SnGeSeTe [Pmn2_1, orthorhombic]
functional: PBE0
calculated energy band gap: 1.18 eV

WMoSe4 [P-6m2]
functional: rev-vdW-DF2
calculated energy band gap: 0.86 eV
expt.: Mo0.5W0.5Se2 (monolayer, P63/mmc): optical gap = 1.65 eV (monolayer, 12 K, photoluminescence)

ReSTe [P63mc]
functional: rev-vdW-DF2
calculated energy band gap: 0.00 eV

Ga2AlAs3 [Cc]
functional: HSE06@PBE
calculated energy band gap: 1.69 eV

SrPbTi2O6 [P4/mmm, tetragonal], constrained to the SrCaTi2O6 lattice
functional: SCAN
calculated energy band gap: 2.44 eV
expt.: Pb0.5Sr0.5TiO3 (alloy): optical gap = 3.55 eV (film)

Mg3PAs [Cmme, orthorhombic], +2.4% uniaxial strain parallel to [001]
functional: HSE06
calculated energy band gap: 1.04 eV

Ga2NAs [P3m1, trigonal]
functional: HSE06
calculated energy band gap: 0.00 eV

3R-MoS2 [R3m]
functional: PBE
calculated energy band gap: 0.78 eV